Simulation summary

When ordered Rb0.5K0.5C in P-1 is calculated with PBEsol, the effective mass of electrons is 1.64 m0.

We ran LDA on stibnite Sb2S3 (shear strain of +1.5% between the [001] and [010] directions) and found that its effective mass of electrons is 0.40 m0.

When C7H7NO2Te4 in P21/c is calculated with r²SCAN+D3(BJ) (remark: doubtful), the effective mass of electrons is 3.30 m0.

When HfZrSn2O8 in P422 is calculated with PBEsol, the effective mass of electrons is 0.44 m0.

When Zr3Pt2NiGe3 in P3m1 (on the lattice of Ti3Pt2NiGe3) is calculated with PBEsol, the effective mass of electrons is 1.09 m0.

When ZnBi2Se4 in R3m is calculated with rev-vdW-DF2 (remark: doubtful), the effective mass of electrons is 0.78 m0.

We ran HSE06+D3 on PbH4 in I-43m and found that its effective mass of electrons is 2.49 m0.

We ran r2SCAN on Na2ThSb2 in P-3m1 and found that its effective mass of electrons is 0.64 m0.

We ran r2SCAN on CsRbSn2O3 in R-3m and found that its effective mass of electrons is 0.32 m0.

When CO2 in C2/c is calculated with rVV10, the effective mass of electrons is 0.70 m0.

We ran HSE06 on Sr4Al6O12Te in I-43m and found that its effective mass of electrons is 0.38 m0.

We ran r²SCAN+D3(BJ) on CsGeO6Cl in P312 and found that its effective mass of electrons is 0.72 m0.

When C18H12N4 in P-1 is calculated with r²SCAN+D4+SOC, the effective mass of electrons is 1.36 m0.

We ran r²SCAN+rVV10 on β-PbO (+3.6% biaxial strain parallel to (100)) and found that its effective mass of electrons is 0.36 m0.

We ran HSE06+D3(BJ) on C2H7N3S2 in P-1 (pressure: 1 GPa) and found that its effective mass of electrons is 1.56 m0.

When CH3Br in P21/c (cell parameters taken from CH3Cl) is calculated with HSE06+D3(BJ), the effective mass of electrons is 2.16 m0.

We ran r²SCAN+D3(BJ) on C16H11ClO in P1 (uniaxially strained by +0.75% along [010]) (remark: doubtful: the cell may not be fully relaxed) and found that its effective mass of electrons is 5.88 m0.

We ran r2SCAN on Ba2ScBiO6 in R-3 (on the lattice of Pb2ScBiO6) and found that its effective mass of electrons is 0.53 m0.

We ran r2SCAN on BaPb5O6 in C2/m and found that its effective mass of electrons is 0.28 m0.

We ran r2SCAN on BaGe3Te4 in Pm (+1.5% biaxial strain parallel to (100)) and found that its effective mass of electrons is 0.35 m0.

When Ruddlesden-Popper Ba2ZrO4 in I4/mmm (shear strain of +3% between the [001] and [100] directions) is calculated with LDA (remark: doubtful), the effective mass of electrons is 0.50 m0.

We ran r2SCAN on SrHfF6 in R-3 and found that its effective mass of electrons is 0.66 m0.

When CaRuO4 in I41/amd (-2% biaxial strain parallel to (001)) is calculated with r2SCAN, the effective mass of electrons is 4.96 m0.

When C7H4Br2O in P21/m (+1.5% biaxial strain parallel to (010)) is calculated with LDA, the effective mass of electrons is 4.50 m0.

We ran r²SCAN+rVV10 on SiTe in Cmc21 (+0.75% uniaxial strain along [001]) and found that its effective mass of electrons is 0.23 m0.

When CH3SiNO in Pnma (cell parameters taken from CH3GeNO) is calculated with r²SCAN+rVV10, the effective mass of electrons is 1.01 m0.

When Cs2Ag2HfSe4 in C222 is calculated with PBEsol, the effective mass of electrons is 0.30 m0.

We ran HSE06 on C10H22MnN4O16P4 in P-1 (remark: doubtful) and found that its effective mass of electrons is 7.02 m0.

We ran HSE12s on zinc-blende CdSe and found that its effective mass of electrons is 0.12 m0. In experiments on CdSe (F-43m), the electron mass is 0.119 m_e (film, doped, 10.5 nm, 4.2 K, cyclotron resonance).

When GeH3Cl in Cmc21 (+2% biaxial strain parallel to (001), zero out-of-plane strain) is calculated with HLE17, the effective mass of electrons is 0.79 m0.

When calcite-type InBO3 is calculated with r2SCAN, the effective mass of electrons is 0.44 m0.

When α-KrF2 in I4/mmm (at 1.5 GPa) is calculated with HSE06+D3, the effective mass of electrons is 1.02 m0.